Calculated properties

formula  space group  system  method  remark  result  measured
ordered Ta$_{0.5}$Nb$_{0.5}$N  P$\bar{3}$m1  -  revTPSS  -  density of states N(E) averaged over approximately E$_F$ ± 0.4 eV 0.267 states/eV per atom  -
MnNiSi  Cm  -  GGA-PBEsol  -  density of states N(E) averaged over approximately E$_F$ ± 0.4 eV 0.643 states/eV per atom; largest local magnetic moment (spin contribution) 1.976 μ_B  -
Ag$_3$AlF$_8$  C222  +2% uniaxial strain along [100], other dimensions held  AM05  -  density of states N(E) averaged over approximately E$_F$ ± 0.4 eV 0.547 states/eV per atom  -
Ti6SiGe5  C2  -  GAM  -  density of states N(E) averaged over approximately E$_F$ ± 0.4 eV 0.453 states/eV per atom  -
NbZrW$_2$C$_4$  P2/m  -  r2SCAN+rVV10+SOC  -  density of states N(E) averaged over approximately E$_F$ ± 0.4 eV 0.338 states/eV per atom  -
Fe$_2$CoNiGe$_8$  Immm  -  r²SCAN  -  density of states N(E) averaged over approximately E$_F$ ± 0.4 eV 0.268 states/eV per atom; spin polarisation of the electronic states near the Fermi level 35.61 %; largest local magnetic moment (spin contribution) 1.014 μ_B  -
UCu4Al8  I4/mmm  -  GGA-PBEsol  -  density of states N(E) averaged over approximately E$_F$ ± 0.4 eV 0.694 states/eV per atom; spin polarisation of the electronic states near the Fermi level 50.23 %; largest local magnetic moment (spin contribution) 2.193 μ_B  -
TiMo3SSe7  Cm  at 2 GPa  DFT-LDA  -  density of states N(E) averaged over approximately E$_F$ ± 0.4 eV 0.355 states/eV per atom  -
ordered TiMo$_{0.5}$W$_{0.5}$PtAl$_5$  Fmm2  at 5 GPa  r²SCAN  -  density of states N(E) averaged over approximately E$_F$ ± 0.4 eV 0.466 states/eV per atom  -
LiZrCoSi  P4$_2$/mmc  -  GGA-PBEsol  -  density of states N(E) averaged over approximately E$_F$ ± 0.4 eV 0.393 states/eV per atom; spin polarisation of the electronic states near the Fermi level -13.69 %; largest local magnetic moment (spin contribution) 0.460 μ_B; energy relative to the F$\bar{4}$3m ordering 225.9 meV per atom  -
ordered Mg$_{0.5}$Cd$_{0.5}$Zn$_2$Rh$_4$Sn  I4/mmm  on the lattice of MgCdRh8Zn4Ge2  HISS  -  density of states N(E) averaged over approximately E$_F$ ± 0.4 eV 0.229 states/eV per atom  -
Co$_3$Ga$_2$Ge  Cmmm  spins ferromagnetic  BEEF-vdW  -  density of states N(E) averaged over approximately E$_F$ ± 0.4 eV 0.520 states/eV per atom; spin polarisation of the electronic states near the Fermi level 20.91 %; largest local magnetic moment (spin contribution) 0.557 μ_B  -
Ta$_2$TiSi$_3$C$_6$  P3m1  +3% biaxial strain in the (11-20) plane  GGA-PBEsol  doubtful: the average over energy may be far from the value at the Fermi level itself, and can even change the other way  density of states N(E) averaged over approximately E$_F$ ± 0.4 eV 0.318 states/eV per atom  -
triclinic C12H16Cl2AuN4O2  P-1, No. 2  (001) biaxial strain, ε = +1.6%  r²SCAN  doubtful: the average over energy may be far from the value at the Fermi level itself, and can even change the other way  density of states N(E) averaged over approximately E$_F$ ± 0.4 eV 0.074 states/eV per atom  -
TaCoIr  Cmmm  -  GGA-PBEsol  -  density of states N(E) averaged over approximately E$_F$ ± 0.4 eV 0.563 states/eV per atom; energy relative to the Pmmm ordering -36.83 meV per atom  -
MnRu$_2$Ga  R$\bar{3}$m  -1.5% biaxial strain in the (10-10) plane  r²SCAN  -  density of states N(E) averaged over approximately E$_F$ ± 0.4 eV 0.497 states/eV per atom; largest local magnetic moment (spin contribution) 3.002 μ_B; strain energy E$_s$ 8.987 meV per atom; mean biaxial stress (tension positive) -7.518 GPa  -
ordered Hf$_{0.5}$Zr$_{0.5}$Ga  C2  -  r²SCAN  -  density of states N(E) averaged over approximately E$_F$ ± 0.4 eV 0.538 states/eV per atom  -
HfFe$_6$Ge$_6$  P6/mmm  -2.4% biaxial strain in the (10-10) plane, other dimensions held  AM05  -  density of states N(E) averaged over approximately E$_F$ ± 0.4 eV 0.955 states/eV per atom; spin polarisation of the electronic states near the Fermi level -44.05 %; largest local magnetic moment (spin contribution) 1.223 μ_B  unstrained HfFe6Ge6 (P6/mmm): ordered moment = 1.9 μB (for Fe, powder neutron diffraction at low temperature)
Ir3RuO8  Immm  +2% uniaxial strain along [100]  r2SCAN-L  -  density of states N(E) averaged over approximately E$_F$ ± 0.4 eV 0.485 states/eV per atom  -
Nb6Au7  R-3m  on the lattice of Nb6Ni7  r2SCAN+rVV10  -  density of states N(E) averaged over approximately E$_F$ ± 0.4 eV 0.672 states/eV per atom  -
SrIr$_2$In$_9$  P6/mmm  +2.4% biaxial strain in the (11-20) plane  GGA-PBEsol  -  density of states N(E) averaged over approximately E$_F$ ± 0.4 eV 0.326 states/eV per atom; strain energy E$_s$ 7.723 meV per atom; mean biaxial stress (tension positive) 2.034 GPa  -
ordered Hf$_{0.6}$Ti$_{0.4}$SSe  Cm  -3% biaxial strain in the (010) plane  rev-vdW-DF2  -  density of states N(E) averaged over approximately E$_F$ ± 0.4 eV 0.243 states/eV per atom  -
In$_5$AlP$_5$Bi  P3m1  -  r²SCAN  -  density of states N(E) averaged over approximately E$_F$ ± 0.4 eV 0.131 states/eV per atom  -
ordered Hf$_{0.5}$Zr$_{1.5}$MoSi$_2$  Cm  -  optPBE-vdW  -  density of states N(E) averaged over approximately E$_F$ ± 0.4 eV 0.407 states/eV per atom  -